compound  symmetry  case  method  bulk modulus B [GPa]  experimental value
antifluorite Li₂Se  Fm3̄m  -  PET-OMAD-S (machine-learned potential)  34  -
ZnHgSe2  P3m1  -  PBE  48  -
MoTiN₂  P6̄m2  -  PET-OMat-S (machine-learned potential)  313  -
ordered Al₀.₂₅In₀.₇₅  Pm3̄m  -  PBEsol  49  -
AlCuRh₂  Pmm2  -  PBEsol  214  -
ordered Hf₀.₂₅Zr₀.₇₅N  P6̄m2  -  PBEsol  268  -
B₂AlP₂Sb  P3m1  -  PET-OMAD-S (machine-learned potential)  105  -
zinc-blende LiI  -  -  LDA  19  LiI (NaCl structure, Fm-3m): bulk modulus 17.26 GPa (ultrasonic)
ordered SrTe₀.₂₅S₀.₇₅  Pm3̄m  -  PET-OMAD-S (machine-learned potential)  46  -
NiMoWAl  F4̄3m  -  LDA  240  -
3C-SiC  F-43m  -  PBEsol  222  bulk modulus 228 GPa (zinc-blende (B3, 3C), powder, 300 K, in situ synchrotron XRD)
LuBSe3  R-3c  -  LDA  66  -
zinc-blende GaAs  -  under 6 GPa  PET-OMAD-S (machine-learned potential)  92  GaAs (cubic, F-43m) at ambient pressure: bulk modulus 75 GPa
rock-salt BaS  Fm-3m  at 6 GPa  PBEsol  72  BaS (Fm-3m) at ambient pressure: bulk modulus 39.42 GPa (powder)
ZnBeSe₂  R3m  -  PBEsol  71  -
ordered Cs₀.₂₅Rb₀.₇₅Cl  Pm3̄m  -  PBEsol  16  -